formula; symmetry; case; method; remark; result; experiment
tetragonal CrMn; P4/nmm; superlattice with a 2 + 2 repeat; BEEF-vdW; -; volume per atom 11 Å³ per atom; -
δ′-dititanium nitride; -; -; r²SCAN; -; volume per atom 13 Å³ per atom; volume 12.58 Å³/atom (diffraction)
orthorhombic ordered Hf₀.₅Ti₀.₅Ir; Pmmm; superlattice with a 3 + 3 repeat; GGA-PBEsol; -; volume per atom 16 Å³ per atom; -
Y6AsPTe4; P21/m; 2 + 2 superlattice; MACE-MPA-0 (machine-learned potential); -; volume per atom 27 Å³ per atom; -
W3Ge; Pm-3n; -; r²SCAN; -; "volumetric mass density 16.89 g/cc; mean distance to the closest neighbouring atom 2.558 Å; lattice parameter a 4.969 Å; average nearest-neighbor distance around W (CN = 14) 2.887 Å"; -
Ga₂Mn₂Se₅; -; two-dimensional (2D) nanosheet, two monolayers in the same orientation, selenium above selenium; r2SCAN+rVV10; -; "lattice parameter a 3.862 Å; mean distance to the closest neighbouring atom 2.471 Å; thickness between the outermost atoms 29.51 Å; spacing d between monolayer centers in the bilayer 16.74 Å"; -
rhombohedral InSc₃Se₆; R3; -; rSCAN; doubtful: it includes the strain energy of another functional's geometry; enthalpy of formation -1.6 eV per atom; -
cubic FeAlLa₂O₆; Fm-3m; superlattice with a 1 + 1 repeat; DFT-LDA; -; "density of states within about 0.4 eV of the Fermi energy 0.352 states/eV per atom; spin polarization P close to the Fermi level -89.77 %; maximum spin magnetic moment on a single atom 0.802 μ_B"; -